First-principles data

We ran DFT-LDA on an Al_Si center in TiSiC2 in P3m1, No. 156 (site fraction 1/9) and found that its calculated maximum bandgap in the neighbourhood of the Fermi energy is 0.994 eV and its calculated occupied-unoccupied gap is 0.000 eV.

We ran HSE06 hybrid DFT on a Zn_Al center (site 3 of 3) in Ag3InAl2Se6 in I-4, No. 82 (site fraction 1/4) and found that its calculated maximum bandgap in the neighbourhood of the Fermi energy is 1.595 eV and its calculated occupied-unoccupied gap is 0.000 eV.

We ran DFT-LDA on a P_As center in Ag2AlAsS4 in P1, No. 1 (site fraction 1/4) (remark: doubtful: the cells may differ in a second way, such as a distortion that only some of them made, so their differences needn't come from the stated change) and found that its calculated maximum bandgap in the neighbourhood of the Fermi energy is 1.271 eV and its calculated occupied-unoccupied gap is 1.271 eV.

When GaS (3-layer polytype, R-3m) is measured, the band gap is 2.55 eV (film, room-temperature photoluminescence). We ran mBEEF on GaS in R-3m, No. 166 and found that its calculated maximum bandgap in the neighbourhood of the Fermi energy is 2.235 eV and its calculated occupied-unoccupied gap is 2.235 eV.